DFT results

| Compound | Space group | System | Functional | Volume [Å³/atom] | lab value |
|---|---|---|---|---|---|
| Ti2AuB2 | Cmmm | - | PET-OMAD-S (machine-learned potential) | 11.5 | - |
| chalcopyrite MgSiAs2 | I-42d | - | PBEsol | 23.4 | - |
| InGa2AlSb4 | R3m | - | SevenNet-0 (machine-learned potential) | 31.7 | - |
| Ta2CuCS2 | P3m1 | - | HSE12s | 14.6 | - |
| La2Ni3Ge | P-6m2 | (0001) biaxial strain, ε = +1% | r2SCAN | 20.3 | - |
| CdHgS2 | P-4m2 | superlattice period 4 + 4 | PET-MAD-S 1.6 (machine-learned potential) | 25.8 | - |
| Hf2N | R-3m | - | OFR2 | 15.2 | - |
| MgCr2SnO6 | R3 | - | r²SCAN+rVV10 | 10.3 | - |
| LaMo2C2 | I4/mmm | - | PBEsol | 14.9 | - |
| HgZnTe2 | I-42d | at 4.5 gigapascals | r2SCAN | 29.2 | - |
| RbPbTlBr6 | P312 | (11-20) biaxial strain, ε = -0.75% | PET-OMAD-S (machine-learned potential) | 38.9 | - |
| chalcopyrite CuGaSe2 | I-42d | +1.6% uniaxial strain along [100] | HSE06 | 22.3 | unstrained CuGaSe2 (I-42d): volume = 21.76 Å³/atom (293 K, diffraction) |